orthorhombic Sc2InAlN4 (Cmmm) by DFT (PBE) (remark: doubtful) → me* 0.28 m_e
K3TaO8 (I-42m), -0.8% biaxial strain in the (001) plane by r2SCAN meta-GGA → calculated lowest direct bandgap 3.950 eV
rock-salt argentous fluoride, +2.25% biaxial strain in the (001) plane by WC → mean magnitude of the group velocity on the Fermi surface 2.204 10⁵ m/s
monoclinic TaTi2ReS8 (P2/m) by r²SCAN+D3(BJ) → volumetric mass density 5.237 g/cm3, average nearest-neighbor distance ⟨dNN⟩ 2.413 Å, lattice constant a 5.762 Å, cell length b 3.319 Å, lattice parameter c 12.07 Å, lattice parameter β (conventional cell) 98.91 degrees
monoclinic Ag2Cu3NiSn2 (Pm), -3.6% biaxial strain in the (001) plane by DFT (PBE) (remark: doubtful) → maximum distance from Cu to its first-shell neighbors 3.327 Å
tetragonal nickelous oxide (P42/mnm) by DFT (PBE) → magnetic moment per atom 0.9 Bohr magnetons per atom
MnCl2, sheet, on the lattice of CoCl2 by r2SCAN meta-GGA → magnetic moment per atom 1.7 Bohr magnetons per atom
rhombohedral Cs2In2Br3F3 (R3m), +1.2% biaxial strain in the (0001) plane by DFT-LDA → strain along the (0001) plane normal -0.918 %
trigonal Ge2VSbTe5 (P3m1), +1.6% biaxial strain in the (0001) plane, other dimensions held by r2SCAN meta-GGA → magnetic moment per atom 0.2 Bohr magnetons per atom
cubic AuPd3 (Pm-3m), on the lattice of AuCu3 by DFT (PBEsol) (remark: doubtful) → mean density of states in a window of roughly ±0.2 eV centred on EF 1.086 states/eV per atom
rhombohedral Li7NbO6 (R3) by DFT (PBEsol) → volume 9 Å³ per atom
ε-indium(II) selenide by GW (G0W0@PBEsol) → calculated band gap 0.8 eV; vs experiment: band gap 1.31 eV (4 K, near-band-edge photoluminescence peak)